B4AlSb5 (Imm2, orthorhombic)
functional: PET-OMAD-S (machine-learned potential)
formation energy per atom: 0.35 eV atom⁻¹

Cd6Se5Te (R3, rhombohedral)
functional: DFT-PBEsol
formation energy per atom: -0.52 eV atom⁻¹

Mg3Zn2O5 (I4/mmm)
functional: MACE-MPA-0+D3(BJ) (machine-learned potential)
formation energy per atom: -2.38 eV atom⁻¹

Ca2SSe (P-6m2, hexagonal)
functional: PBEsol+D3(BJ)
formation energy per atom: -2.03 eV atom⁻¹

SnSeO4 (Pnma)
functional: MACE-MPA-0 (machine-learned potential)
formation energy per atom: -1.06 eV atom⁻¹

titanium orthosilicate (C2, monoclinic)
functional: SevenNet-l3i5 (machine-learned potential)
formation energy per atom: -2.89 eV atom⁻¹

dimanganese phosphide (P-62m, hexagonal)
functional: DFT-PBEsol
formation energy per atom: -0.59 eV atom⁻¹

InBN2 (P-3m1, trigonal)
functional: r²SCAN+rVV10
remark: doubtful
formation energy per atom: 0.26 eV atom⁻¹

NbW2C3 (P63/mmc, hexagonal)
functional: PW91
formation energy per atom: -0.13 eV atom⁻¹

Ge3Si7 (R3m, rhombohedral)
functional: TPSS
remark: doubtful: it includes the strain energy of another functional's geometry
formation energy per atom: 0.02 eV atom⁻¹

Cd2SeTe (P-4m2, tetragonal)
functional: DFT-PBEsol
formation energy per atom: -0.46 eV atom⁻¹

Ba2ZrSnO6 (P4/mmm, tetragonal)
functional: MS2
remark: doubtful: it includes the strain energy of another functional's geometry
formation energy per atom: -3.00 eV atom⁻¹

La2Ag4MgCd (P4/mmm)
functional: MACE-MPA-0 (machine-learned potential)
formation energy per atom: -0.29 eV atom⁻¹

LiPt6Pd (P4/mmm, tetragonal)
functional: vdW-DF-cx
remark: doubtful: it includes the strain energy of another functional's geometry
formation energy per atom: -0.19 eV atom⁻¹

Er2Fe11Ni6 (R-3m, rhombohedral)
functional: DFT-PBE
formation energy per atom: -0.13 eV atom⁻¹

YHf2V (Pmm2, orthorhombic)
functional: PET-OMat-S (machine-learned potential)
formation energy per atom: 0.34 eV atom⁻¹

tetragonal perovskite potassium niobate
functional: DFT-PBE
formation energy per atom: -2.51 eV atom⁻¹
measured: KNbO3 (orthorhombic perovskite, Amm2): formation enthalpy -1336 kJ/mol (powder, 298 K, oxide melt solution calorimetry with thermochemical cycle)

Zr2V3Mn (R-3m, rhombohedral)
functional: WC
formation energy per atom: -0.12 eV atom⁻¹

CdO (P63mc)
functional: MACE-MPA-0 (machine-learned potential)
formation energy per atom: -1.14 eV atom⁻¹
measured: CdO (fcc, Fm-3m): formation enthalpy -258.2 kJ/mol, or -1.338 eV/atom (298 K)

HfSnTiN3 (P3m1, trigonal)
functional: MACE-MPA-0 (machine-learned potential)
formation energy per atom: -1.02 eV atom⁻¹

niobium nitride (P63mc, hexagonal)
functional: DFT (r2SCAN)
formation energy per atom: -0.90 eV atom⁻¹
measured: NbN (ε, hexagonal, P63/mmc): formation enthalpy -236.6 kJ/mol

CdHgI4 (P-4m2)
functional: vdW-DF
formation energy per atom: -0.79 eV atom⁻¹

LuNi9Hg2 (P4/mbm, tetragonal)
functional: DFT-PBE
formation energy per atom: -0.09 eV atom⁻¹

Mg2BiTe2 (P63/mmc, hexagonal)
functional: PBE+D3(BJ)
formation energy per atom: -0.27 eV atom⁻¹

ScInN2 (R-3m)
functional: DFT-PBEsol
formation energy per atom: -1.14 eV atom⁻¹

Sn3SSe5 (P3m1, trigonal)
functional: DFT (r2SCAN)
remark: doubtful: it includes the strain energy of another functional's geometry
formation energy per atom: -0.42 eV atom⁻¹

MgZn4O5 (R3m, rhombohedral)
functional: PBEsol+D3(BJ)
remark: doubtful: it includes the strain energy of another functional's geometry
formation energy per atom: -1.73 eV atom⁻¹

Si3C2Ge (P3m1, trigonal)
functional: DFT (LDA)
remark: doubtful: it includes the strain energy of another functional's geometry
formation energy per atom: 0.15 eV atom⁻¹

In4PN3 (P-43m, cubic)
functional: DFT-PBE
formation energy per atom: 0.12 eV atom⁻¹

rock-salt strontium oxide (Fm-3m, cubic)
functional: LAK
formation energy per atom: -3.03 eV atom⁻¹
measured: formation enthalpy -141.2 kcal/mol

Mg4ScNbO8 (I-4, tetragonal)
functional: DFT-PBE
formation energy per atom: -2.76 eV atom⁻¹

GaAlTe3 (Cm)
functional: WC
remark: doubtful: it includes the strain energy of another functional's geometry
formation energy per atom: -0.26 eV atom⁻¹